[SCAN] CuAlCr4S8 (F-43m), at 4 GPa: magnetization M = 0.86 μ_B/atom
[PBE] Sr3Ni8Sn4 (P63mc): magnetization M = 0.00 μ_B/atom
[PBEsol] Li3Mn3SbO8 (C2/m), +3.6% biaxial strain in the (001) plane: magnetization M = 0.20 μ_B/atom
[PBE] MnGaGe (P4/nmm) (remark: doubtful): magnetization M = 0.62 μ_B/atom; vs observed: net moment = 0.553 μB/atom (at 4.2 K, from the saturation magnetisation)
[LDA] MnCl3 (P3212) (remark: not the ground state): magnetization M = 1.00 μ_B/atom
[PBEsol] VNBr, 2D sheet, lattice parameters set to NbNBr values: magnetization M = 0.33 μ_B/atom
[PW91] Fe2Cu2InAl (P-6m2), at 5 GPa: magnetization M = 0.72 μ_B/atom
[PBE+U] Eu3CoSi2Ge (C2/m): magnetization M = 3.06 μ_B/atom
[PBE] Y8CoIn3 (P63mc): magnetization M = 0.00 μ_B/atom
[LDA] Fe3ZnC (Pm-3m), -0.8% (001) biaxial strain: magnetization M = 0.82 μ_B/atom
[rev-vdW-DF2] Fe3Ni5Pt8 (Amm2): magnetization M = 0.91 μ_B/atom
[PBE+U] Na3V3RhO8 (C2/m): magnetization M = 0.07 μ_B/atom